DFT results

Formula & Space group & Functional & Volume [A^3/atom] & experiment \\
\hline
K2AsOF5 & I4mm & r2SCAN meta-GGA & 15.2 & - \\
Ga₂Ir₄SrGe₄ & I4̄2m & r2SCAN meta-GGA & 18.1 & - \\
gamma′-Co₃Nb & - & BEEF-vdW & 12.1 & - \\
Cr₂Ta & I4₁/amd & r2SCAN meta-GGA & 13.6 & Cr2Ta (P63/mmc): volume = 14.11 Å³/atom (diffraction) \\
GaAl₂Li₃O₆ & Cm & MACE-MPA-0 (machine-learned potential) & 10.7 & - \\
GaAlIr₂Ba₄ & Pm & HSE12s & 37.3 & - \\
Ta₂Y₂C₃ & C2/m & r2SCAN meta-GGA & 15.6 & - \\
ZrSn2S2Se4 & Cm & rev-vdW-DF2 & 25.2 & - \\
RuCr₃VMn₃ & Pmmm & SevenNet-l3i5 (machine-learned potential) & 12.1 & - \\
Pb₈S₂Te₅Se & P2/m & PET-OMAD-S (machine-learned potential) & 30.8 & - \\
Co₃Fe₂Mn & P4/mmm & r2SCAN meta-GGA & 11.5 & - \\
ZrHfSe₂H₄ & Pm & AM05 & 11.8 & - \\
InAlPt₄Hf₄Sb₂ & I4̄ & PET-OMat-S (machine-learned potential) & 21.2 & - \\
Sn₂InMg₇ & I4/mmm & r2SCAN meta-GGA & 24.4 & - \\
Zr3S2TeSe3 & P1 & rev-vdW-DF2 & 25.3 & - \\
InCu₂SeS₂ & Cc & DFT (PBEsol) & 20.3 & - \\
BaPd4Ge4 & I4/m & DFT (PBEsol) & 19.6 & - \\
BiAuBaSe₃ & P2₁/m & PET-MAD-S 1.6 (machine-learned potential) & 29.6 & - \\
BaAg2Al & R-3m & r²SCAN+D3(BJ) & 26.3 & - \\
CoWGe & Pnma & r²SCAN+rVV10 & 13.1 & - \\
TlLi₂AsS₄ & I4̄2m & SCAN0 & 22.3 & - \\
Mg6In2Ga & Immm & MACE-MPA-0 (machine-learned potential) & 22.5 & - \\
IrTaSi & Pnma & PET-MAD-S 1.6 (machine-learned potential) & 14.6 & volume = 14.64 Å³/atom (diffraction) \\
TlAsP₂Se₆ & P2₁ & HSE06 hybrid DFT & 29.3 & - \\